First-principles data

1. Ga$_{7}$As$_{4}$Sb$_{3}$ (space group R3m), at 8 gigapascals: PBEsol (remark: without LO-TO splitting) maximum zone-center phonon frequency (no LO-TO splitting) 289 1/cm
2. defect chalcopyrite MnGa$_{2}$Se$_{4}$: r2SCAN (remark: without LO-TO splitting) maximum zone-center phonon frequency (no LO-TO splitting) 247 1/cm [measured: highest zone-centre phonon 255.3 cm⁻¹ (single crystal, 295 K, polarised Raman)]
3. BaTe3 (space group C2/m): LDA (remark: without LO-TO splitting) maximum zone-center phonon frequency (no LO-TO splitting) 129 1/cm
4. CoB (space group Cmcm): HSE06 (remark: without LO-TO splitting) maximum zone-center phonon frequency (no LO-TO splitting) 727 1/cm
5. RbAg3Te2 (space group P-3m1), +1.6% biaxial strain in the (0001) plane: r2SCAN (remark: without LO-TO splitting) maximum zone-center phonon frequency (no LO-TO splitting) 221 1/cm
6. Ag6As2O6SeS (space group R3): r2SCAN (remark: without LO-TO splitting) maximum zone-center phonon frequency (no LO-TO splitting) 1043 1/cm
7. hcp Pt (space group P63/mmc): LDA (remark: without LO-TO splitting) maximum zone-center phonon frequency (no LO-TO splitting) 194 1/cm
8. α-CdP$_{2}$: PBEsol (remark: without LO-TO splitting) maximum zone-center phonon frequency (no LO-TO splitting) 459 1/cm [measured: CdP2 (P43212): highest zone-centre phonon 465.7 cm⁻¹ (single crystal, infrared reflectance)]